Calculated properties

| crystal | symmetry | case | experimental value | functional | cell volume per atom [Å³ per atom] |
|---|---|---|---|---|---|
| InAsO<sub>2</sub> | R-3m | - | - | SevenNet-l3i5 (machine-learned potential) | 15.5 |
| Ba<sub>2</sub>CaScSb<sub>2</sub> | P-4m2 | - | - | vdW-DF3-opt1 | 33.6 |
| L10 VIr | P4/mmm | - | volume = 13.79 Å³/atom (diffraction) | AM05 | 13.4 |
| NbWMo4 | Cmm2 | - | - | r2SCAN+D3(BJ)-ATM+SOC | 15.9 |
| K<sub>2</sub>BaSnI<sub>6</sub> | R3 | +0.8% axial strain in the [11-20] direction | - | HSE06 | 49.7 |
| InAl<sub>3</sub>P<sub>3</sub>As | P3m1 | - | - | LDA | 21.7 |
| NiAuSn | I4/mmm | - | - | PBEsol | 17.0 |
| AlBNP | Pmc2<sub>1</sub> | - | - | MACE-MPA-0 (machine-learned potential) | 12.0 |
| Li12BiSb3 | Pm-3m | - | - | MACE-MPA-0 (machine-learned potential) | 18.0 |
| Zr3In2Si | P4/mmm | - | - | PET-OMat-S (machine-learned potential) | 20.7 |
| La<sub>3</sub>SbBi<sub>2</sub> | P-3m1 | - | - | HSE06 | 35.9 |
| Rh6SnSb | Fm-3m | - | - | PBEsol | 14.9 |
| SrCdCu4O6 | Pmm2 | +3.6% biaxial strain in the (001) plane | - | r2SCAN+D3(BJ) | 12.7 |
| BaCaIrAgN | Imma | - | - | PET-OMat-S (machine-learned potential) | 23.1 |
| Ga<sub>3</sub>Al<sub>4</sub>P<sub>6</sub>Bi | R3m | - | - | PBEsol | 21.6 |
| Y<sub>2</sub>Mn<sub>3</sub>FeAl<sub>4</sub>C<sub>2</sub> | Fmmm | - | - | PET-OMat-S (machine-learned potential) | 14.1 |
| In2Al2NP3 | Pmm2 | +3% uniaxial strain along [010] | - | GFN1-xTB (tight binding) | 21.3 |
| TaNbSSe<sub>3</sub> | P3m1 | - | - | HSE06+D3(BJ) | 20.0 |
| Ti2PdN | P63/mmc | - | - | MS2 | 12.6 |
| FrCs<sub>3</sub>Br<sub>4</sub> | Cmmm | -0.75% (010) biaxial strain | - | PBEsol | 46.6 |
| Ni<sub>2</sub>AuCd | P4/mmm | +1% axial strain in the [100] direction | - | PET-MAD-S 1.6 (machine-learned potential) | 14.2 |
| RaAuSF | P4/nmm | - | - | r²SCAN | 22.2 |
| RbAgTe | P6<sub>3</sub>/mmc | - | - | LAK | 36.2 |
| Cs2AgCl7 | I4/mmm | - | - | TM | 29.6 |
| AgAlTe2 | I-42d | -1.6% biaxial strain in the (110) plane | unstrained AgAlTe2 (I-42d): volume = 29.31 Å³/atom (diffraction) | r²SCAN | 30.2 |
| SrLa<sub>2</sub>Au | P4mm | - | - | PET-OMat-S (machine-learned potential) | 34.6 |
| Sr<sub>4</sub>SeS<sub>5</sub> | Cm | - | - | PBEsol | 25.1 |
| B<sub>3</sub>N<sub>2</sub>P | Imm2 | - | - | GFN1-xTB (tight binding) | 7.8 |
| Cd<sub>4</sub>SnTe<sub>5</sub> | I4/mmm | - | - | HISS | 28.5 |
| HfZrMoNi | P4mm | - | - | PET-OMat-S (machine-learned potential) | 17.4 |
| V<sub>2</sub>Rh<sub>3</sub>Ir<sub>3</sub> | P-6m2 | - | - | PBEsol | 13.4 |
| AuCu<sub>3</sub> | I4/mmm | - | AuCu3 (Pm-3m): volume = 13.08 Å³/atom (diffraction) | AM05 | 12.8 |